DFT results

At the Stillinger-Weber (force field) level, the (11-20) Zn2STe surface (space group R3m) (8.2 Å slab) shows a specific surface energy of 0.80 J m⁻².
According to DFT-PBEsol, the (11-20) surface of GeSi2 (space group P3m1) (5.9 Å film, hydrogen-capped) has an ionization energy of 4.73 eV.
At the SCAN level, the (001) tetragonal WSi2 surface (space group I4/mmm) (15.7 Å slab) (remark: doubtful: it includes the strain energy of another functional's geometry) shows a specific surface energy of 2.69 J m⁻².
According to DFT-PBEsol, a neutral As interstitial in Al4SbPAs2 (space group Pm) (supercell of 32 atoms) (remark: doubtful: the moment doesn't fit the electron count, so bands are partly filled on this k-mesh) has a total spin moment per cell of 0.863 μ_B and a largest on-site spin moment of 0.115 μ_B.
According to DFT-PBEsol, a sheet of AsP has a cell length a of 4.406 Å, a b lattice parameter of 10.54 Å and a vertical distance between the top and bottom atoms of 2.394 Å.
At the DFT-PBE level, Bi substituting for Te in Cs2TeCl6 (space group Fm-3m) (1 in 4) shows a calculated widest gap in the density of states around E_F of 2.189 eV and a calculated E_LUMO − E_HOMO of 0.000 eV. Experiment gives undoped Cs2TeCl6 (Fm-3m) an optical gap of 2.51 eV (powder, optical absorption edge).
According to DFT-PBE, YLuSe2F2 (space group R-3m) has a mean atomic volume of 21.0 Å³/atom.
At the mBJ level, a neutral missing O atom (next to 1 Si) in Sn3SiO8 (space group Cmmm) (supercell of 24 atoms) shows a calculated widest gap in the density of states around E_F of 2.809 eV and a calculated E_LUMO − E_HOMO of 2.809 eV.